Calculated properties

When Cd4SeTe3 in Pmm2 (-3% biaxial strain in the (100) plane) is calculated with PET-OMat-S+D3(BJ) (machine-learned potential), the volume is 32.1 Å³ per atom.
When NbAl5 in P6_322 (-1.6% uniaxial strain along [0001]) is calculated with AM05, the volume is 15.9 Å³ per atom.
When BaZrO3 (Pm-3m) at ambient pressure is measured, the volume is 14.73 Å³/atom (diffraction). When cubic BaZrO3 in Pm-3m (at 6 GPa) is calculated with PET-OMat-S (machine-learned potential), the volume is 14.6 Å³ per atom.
We ran MACE-MPA-0 (machine-learned potential) on ScInO3 in R32 (at 4 GPa) and found that its volume is 12.3 Å³ per atom.